First-principles data

optB88-vdW gives ordered PbS0.5Se0.25Te0.25 (P2/m, no. 10) a volume of 30 Å3/atom. PET-OMAD-S (machine-learned potential) predicts that ordered In0.8Ga0.2As (Imm2, no. 44) has an incompressibility of 54 GPa. DFT (PBE) predicts that HfFeB (P-62m, no. 189) has a density of states within about 0.2 eV of the Fermi energy of 0.450 states/eV per atom. DFT (PBEsol) predicts that TaP4 (P4/mmm) has a density of states within about 0.4 eV of the Fermi energy of 0.352 states/eV per atom and a largest normal-mode wavenumber at the simulation cell's Brillouin-zone center of 455.1 1/cm. rigid-ion Morse (force field) gives ilmenite-type MnSnO3 (R-3, no. 148) (ε_biax = +1.5% in the (0001) plane) a volume of 12 Å3/atom. In the lab, unstrained MnSnO3 (R-3) shows a volume of 12.02 Å³/atom (diffraction). HSE06@PBE predicts that MgZnSn2O6 (R3) (+2.4% biaxial strain in the (0001) plane) has a calculated E_gap of 3.4 eV. MACE-MPA-0+D3(BJ) (machine-learned potential) predicts that HfSSe (P3m1, no. 156) has a G_H of 25.04 GPa, an E_VRH of 60.96 GPa, an elastic constant C11 of 132.4 GPa, an elastic constant C12 of 22.54 GPa, an elastic constant C13 of 7.54 GPa and an elastic constant C33 of 39.84 GPa. DFT (PBEsol) gives Ba2TiNbO6 (P4/mmm, no. 123) an elastic constant C33 of 333.3 GPa and an elastic constant C44 of 102.9 GPa.